PBE predicts that a 2D form of CrI₃ has an electron affinity of 4.2 eV. PBE predicts that GaAl5N4As2 in P3m1 (-1.5% biaxial strain in the (0001) plane) has a volume of 14 Å³ per atom. GFN1-xTB (tight binding) gives Pb₄SSeTe₂ in C2 a highest zone-centre vibration of the computed cell of 257.1 cm⁻¹ and an energy relative to the Pmm2 order of 9.315 meV/atom. r²SCAN predicts that MoZr₂TiSi₈ in Amm2 has a lattice constant a of 7.215 Å, a lattice constant b of 3.597 Å, a lattice constant c of 14.23 Å, a density of 4.954 g/cm³, a mean distance to the nearest neighbour of 2.525 Å and a shortest distance from Si to its first shell of neighbours of 2.381 Å. PBEsol0 gives Al₃PAs₂ in Imm2 (uniaxial strain ∥ [100]: +2%, transverse dimensions constant) a theoretical band gap of 2.8 eV. PBEsol predicts that FeRhPtAl in Pmmm has a lattice constant a of 3.385 Å, a lattice constant b of 3.995 Å, a lattice constant c of 3.995 Å, a density of 11.70 g/cm³, a mean distance to the nearest neighbour of 2.618 Å and a shortest distance from Rh to its first shell of neighbours of 2.618 Å. optB88-vdW predicts that RbAu₃S₂ in C2/m has a theoretical band gap of 1.3 eV. When AlSb (F-43m) is measured, the volume is 28.86 Å³/atom (diffraction). PBE+D3 predicts that AlSb in F4̄3m has a volume of 30 Å³ per atom. PBEsol gives GaInAl₂N₄ in P4/mmm a density of 6.202 g/cm³, a mean distance to the nearest neighbour of 2.039 Å, a lattice constant a of 3.040 Å, a lattice constant c of 8.532 Å and a mean distance from the Ga site to its 6 nearest neighbours of 2.101 Å. PBEsol gives SnSi₄Ge₅ in Cm (-1% uniaxial strain parallel to [001]) (remark: doubtful: the gap is so narrow that the bands may be inverted) a hole mass (harmonic mean over directions) of 0.126 m_e. revTPSS gives a 2D form of ScSbSeTe₂ (remark: doubtful) an electron affinity of 4.9 eV. PBE predicts that CoHg₅O₆ in P3m1 has a formation energy of -0.4 eV per atom. SevenNet-0 (machine-learned potential) gives MnAuCoNi₅ in Pmmm a shear modulus (Hill average) of 53.52 GPa, a Young's modulus (Hill average) of 146.4 GPa, a Poisson's ratio (Hill average) of 0.368, a longitudinal speed of sound in a polycrystal of 4.910 km/s, a transverse speed of sound in a polycrystal of 2.247 km/s and an elastic Debye temperature of 330.8 K. PET-OMat-S (machine-learned potential) gives HfZr2CN2 in C2 (+3.6% uniaxial strain along [010]) an energy relative to the unstrained cell of 16.49 meV/atom and a uniaxial stress, positive in tension of 12.02 GPa. In the lab, YNbO4 (C2/c) shows a volume of 12.36 Å³/atom (diffraction). MACE-MPA-0 (machine-learned potential) gives YNbO₄ in P4̄m2 a volume of 12 Å³ per atom. PBE gives ZrSb₂ in Fddd (under biaxial strain of -2.25% in the (100) plane, other dimensions fixed) a mean distance to the nearest neighbour of 3.039 Å, a shortest distance from Sb to its first shell of neighbours of 3.039 Å and a longest distance from Sb to its first shell of neighbours of 3.213 Å.